{"formula": "MnCo2", "sg": "P4/mmm", "xc": "r2SCAN", "formation energy [eV/atom]": -0.1}
{"formula": "NaAlO2", "sg": "P4_12_12", "xc": "r2SCAN", "formation energy [eV/atom]": -2.8, "expt.": "NaAlO2 (Pna21): formation enthalpy = -1133 kJ/mol (298 K)"}
{"formula": "MgBe2BP2O8(PO4)", "sg": "C2", "xc": "HSE06", "formation energy [eV/atom]": -2.6}
{"formula": "Ba3Ti2Tc2O11", "sg": "Cmm2", "xc": "r2SCAN", "formation energy [eV/atom]": -2.8}
{"formula": "SrPbLu2O6", "sg": "R3", "xc": "r2SCAN", "formation energy [eV/atom]": -2.8}
{"formula": "LaB3O6", "sg": "P21", "xc": "PBE", "formation energy [eV/atom]": -2.7}
{"formula": "Sr2Sn(Se4)(OH)6·6H2O", "sg": "P-1", "xc": "r2SCAN+rVV10", "formation energy [eV/atom]": -1.3}
{"formula": "MnPt(CN)3", "sg": "C2/m", "xc": "PBEsol", "formation energy [eV/atom]": 0.3}
{"formula": "La2SnI2", "sg": "R-3m", "xc": "rev-vdW-DF2", "formation energy [eV/atom]": -1.2}
{"formula": "NiCl2", "sg": "P6_3mc", "xc": "r2SCAN+U", "formation energy [eV/atom]": -1.0, "expt.": "NiCl2 (R-3m): formation enthalpy = -305.3 kJ/mol (298 K)"}
{"formula": "Sr2CoAlO5", "sg": "Cc", "xc": "r2SCAN", "formation energy [eV/atom]": -2.7}
{"formula": "M'-YTaO4", "xc": "PBE", "formation energy [eV/atom]": -3.3, "expt.": "formation enthalpy = -2067 kJ/mol (M' monoclinic, powder, 298 K, oxide melt solution calorimetry with literature oxide enthalpies)"}
{"formula": "AlB3O6", "sg": "C2/c", "xc": "r2SCAN+rVV10", "formation energy [eV/atom]": -2.7}
{"formula": "La7Ir3", "sg": "P6_3mc", "xc": "r2SCAN", "formation energy [eV/atom]": -0.6}
{"formula": "Co2NiB", "sg": "I-4", "xc": "r2SCAN", "formation energy [eV/atom]": -0.1}
{"formula": "TlTiF5", "sg": "I2_12_12_1", "xc": "r2SCAN+U", "formation energy [eV/atom]": -3.2}